ordered W<sub>0.5</sub>Mo<sub>0.5</sub>Co<sub>3</sub> [P4/mmm] by SevenNet-0 (machine-learned potential) => elastic constant C<sub>44</sub> 106.6 GPa, Poisson's ratio from the Hill-averaged bulk and shear moduli 0.364, polycrystalline longitudinal elastic wave velocity v<sub>l</sub> 5.872 km/s, polycrystalline transverse sound velocity 2.714 km/s, Debye temperature (elastic) 401.8 K
SnGeCSe [R3m] by rSCAN => near-Fermi-level density of states (DOS, window half-width ≈ 0.2 eV) 0.409 states/eV per atom, ⟨v<sub>F</sub>⟩ 6.997 10⁵ m/s
rhombohedral lanthanum aluminate by SevenNet-l3i5 (machine-learned potential) (remark: doubtful: the cell is unstable against strain in DFT) => elastic constant C<sub>44</sub> 93.59 GPa, Poisson's ratio from the Hill-averaged bulk and shear moduli 0.286, polycrystalline longitudinal elastic wave velocity v<sub>l</sub> 6.908 km/s, polycrystalline transverse sound velocity 3.784 km/s, Debye temperature (elastic) 562.4 K [observed: C44 = 121 GPa (Brillouin scattering and ultrasound)]
H2PbCr2As2O10 [C2/m] by DFT (LDA) (remark: doubtful: it includes the strain energy of another functional's geometry) => E<sub>form</sub> -1.60 eV/atom
CuAu-ordered Ga2PAs [P-4m2] by HSE06@PBE => calculated bandgap energy 1.85 eV [observed: Ga2PAs (alloy, F-43m): band gap = 2.0 eV (300 K)]
ReSeTe, 2D sheet by DFT-r2SCAN (remark: doubtful) => work function Φ 4.34 eV
TiTaAl<sub>4</sub> [Amm2], -1% uniaxial strain along [010] by PET-MAD-S 1.6 (machine-learned potential) => volume 15.6 A^3/atom
Co<sub>4</sub>SnP<sub>8</sub> [I4<sub>1</sub>/a] by DFT-PBE => largest single-site spin moment (m<sub>max</sub>) 0.000 Bohr magnetons